Computed values

| Formula | Space group | Case | Theory | Remark | Result | observed |
|---|---|---|---|---|---|---|
| Na2K2OSe | P4mm | (100) in-plane biaxial strain of +0.8% | PET-OMat-S (machine-learned potential) | - | volume 24 Å³ per atom | - |
| EuSi2 | P6/mmm | - | M06-SX | not the ground state | computed band gap 0.0 eV | - |
| MgAg2Al2 | C2/m | +3.6% biaxial strain in the (001) plane | EAM (force field) | doubtful: it relaxed to a cell whose proportions differ from the given one's by over 8% | lowest optical phonon at the zone centre (negative if imaginary) 17.80 cm⁻¹ | - |
| K2H2Te | C2/c | - | PBEsol+SOC | - | bulk modulus 14 GPa | - |
| AlInBSb3 | Cm | - | PBEsol | without LO-TO splitting | highest zone-center phonon 541 cm⁻¹ | - |
| In5As2Sb3 | Imm2 | -4.5% biaxial strain in the (001) plane, other dimensions held | HSE06 | - | computed band gap 0.4 eV | unstrained InAs0.4Sb0.6 (alloy, F-43m): optical gap 0.1 eV (298 K, approximate composition of gap minimum; may be raised by Moss-Burstein shift, optical absorption) |
| SrMg2AsBi | P3m1 | fixed CaMg2AsBi cell | PBEsol | - | lowest optical phonon at the zone centre (negative if imaginary) 82.90 cm⁻¹ | - |
| HgNa2Se2 | I4/mmm | +1.6% (001) biaxial strain, out-of-plane dimension fixed | MN15 | - | computed band gap 3.2 eV | - |
| PdTiZr | P4/nmm | - | PBEsol+DMFT | - | largest lasting moment of a d shell in the paramagnet 0.130 μB; largest instantaneous moment of a d shell 1.666 μB; mass enhancement of the quasiparticles 1.087 | - |
| Ni3Ir | Pm-3m | - | PBEsol | doubtful | mean Fermi velocity 2.410 10⁵ m/s | - |
| InY | Cmcm | - | optB88-vdW | - | density of states within about 0.2 eV of the Fermi level 1.122 states/eV per atom; mean Fermi velocity 2.892 10⁵ m/s | - |
| Y2Hf2GeSi | P4mm | - | PBEsol | - | resistivity times mean free path, ρλ (along c) 57.14 10⁻¹⁶ Ω m²; Poisson's ratio (Hill average) 0.279; longitudinal speed of sound in a polycrystal 4.436 km/s; transverse speed of sound in a polycrystal 2.456 km/s; elastic Debye temperature 291.0 K | - |
| Ga5P3AsSb | R3m | - | AM05 | doubtful: it includes the strain energy of another functional's geometry | formation energy -0.3 eV per atom | - |
| ZnFr4P2 | R-3m | - | optB86b-vdW | - | formation energy -0.4 eV per atom | - |
| GeNb3C3Sn | Pmm2 | - | r2SCAN+rVV10 | - | computed band gap 0.0 eV | - |
| Mn2CoSn | F-43m | +2.4% uniaxial strain along [111] | HSE06 | - | magnetic moment 2.3 μB per atom | unstrained Mn2CoSn (F-43m): saturation moment per atom 0.745 μB (polycrystal, 5 K, SQUID) |